Crystal & Symmetry & Case & Method & Result & experiment \\
\hline
sillenite Bi12GeO20 & - & on the r2SCAN structure & r²SCAN with independent particles and G0W0's gap, at 589 nm & refractive index 2.38; birefringence 0.000 & refractive index = 2.55 \\
YGa & Cmcm & - & BEEF-vdW & volume 24.3 Å³ per atom & volume = 23.79 Å³/atom (diffraction) \\
orthorhombic CdCs2Ge3S8 & P212121, #19 & on the r2SCAN+rVV10 structure & HSE06 & theoretical least direct gap 3.42 eV & band gap = 3.38 eV (orthorhombic) \\
cubic In2HgS4 & Fd-3m, #227 & - & r²SCAN+rVV10 & volume 23.1 Å³ per atom & volume = 22.57 Å³/atom (diffraction) \\
Ba2YGaTe5 & Cmc21 & on the r2SCAN+rVV10 structure & HSE06 & theoretical band gap 1.08 eV & band gap = 1.08 eV (powder, diffuse reflectance) \\
MnSn2 & I4/mcm & - & r²SCAN+D3 & volume 20.6 Å³ per atom & volume = 20.13 Å³/atom (diffraction) \\
orthorhombic CsGeB3O7 & Pna21, #33 & on the r2SCAN structure & evGW0 & theoretical band gap 8.72 eV & band gap = 5.76 eV \\
InAgCs2Cl6 double perovskite & Fm-3m, #225 & - & rev-vdW-DF2 & energy of formation -1.56 eV per atom & - \\
YAlO3 & Pnma & - & RPBE & bulk modulus 178 GPa & bulk modulus = 200.4 GPa \\
KI & Fm-3m & on the r2SCAN+rVV10 structure & evGW0 & theoretical least direct gap 6.87 eV & band gap = 6.3 eV \\
CsH2PO4 & P21/m & - & r²SCAN+rVV10 & cohesive energy 4.55 eV per atom & - \\
rhombohedral CrCuO2 & R-3m, #166 & - & r²SCAN+rVV10 & spin moment of Cr 2.39 μB & ordered moment = 2.8 μB (for Cr, give or take 0.2, the largest moment of an elliptical helix, at 5 K, by neutron diffraction, on a single crystal) \\